Formula  Space group  Case  Theory  Remark  Result  observed
CsMoTcO7  Pnnm  -  r2SCAN+U+rVV10  -  theoretical least direct gap 2.94 eV  -
Ba2CaCu2Si2 (barium calcium copper silicide)  Immm, orthorhombic  -  r2SCAN+rVV10  -  bulk modulus 35 GPa  -
Cd4Te2SeS  R3m, rhombohedral  -  hybrid DFT (HSE06)  -  theoretical least direct gap 0.97 eV; theoretical band gap with spin-orbit coupling 0.68 eV  -
Bi2O3 (bismuth oxide)  Pa-3, cubic  -  hybrid DFT (HSE06)  -  theoretical least direct gap 3.79 eV; theoretical band gap with spin-orbit coupling 3.41 eV  Bi2O3 (α): band gap = 2.85 eV (indirect); Bi2O3 (β, tetragonal, P-421c): band gap = 2.58 eV
Ca2SrGeS4  P3m1, trigonal  -  DD-r2SCANH with spin-orbit coupling  -  excess of the least direct gap over the band gap by DD-r2SCANH 0.00 eV  -
SrCa3Cu4N4 (strontium calcium copper nitride)  P-4m2, tetragonal  gap: HSE06, wavelength: 589, thickness: 500  r2SCAN with independent particles and HSE06's gap, at long wavelengths  -  long-wave refractive index by independent particles 2.84; long-wave birefringence by independent particles 0.391  -
Zn4B6O13  I-43m, cubic  -  r2SCAN+rVV10  -  volume 9.0 Å³/atom  volume = 9.07 Å³/atom (5 K, diffraction)
Fe4SnSb (iron tin antimonide)  P-62m, hexagonal  -  DFT (r2SCAN)  -  theoretical band gap 0.00 eV  -
CaCu4O5 (calcium copper oxide)  Pmmn, orthorhombic  (101) facet  r2SCAN+U+rVV10  may be polar  surface energy 1.13 J/m2  -
FeNi2Zn  Pmma  -  DFT (r2SCAN)  -  shear modulus 66 GPa; Young's modulus 176 GPa  -
Ru2RhGe3 (ruthenium rhodium germanide)  P212121, orthorhombic  (311) facet  DFT (r2SCAN)  -  surface energy 1.54 J/m2  -
Li3InV2O8  R3  -  DD-r2SCANH with spin-orbit coupling  -  theoretical band gap 6.58 eV  -
PtCa8Ge15O40  C2, monoclinic  -  r2SCANh  -  formation energy -2.24 eV/atom  -
half-Heusler ZrNiGe  F-43m  neutral Ni vacancy, Ni-rich  DFT (r2SCAN)  -  formation energy 1.40 eV  -
SnThLaCs3S6  P6322, hexagonal  -  hybrid DFT (HSE06)  -  theoretical band gap 2.66 eV  -
Mg5SeS4  R3m, rhombohedral  Br_S  a hydrogen-like model (on r2SCAN's band mass)  a hydrogen-like estimate  Br's donor level below the conduction-band bottom, by HSE06 0.03 eV; defect's deepest level by HSE06, from the nearer band edge 0.03 eV  -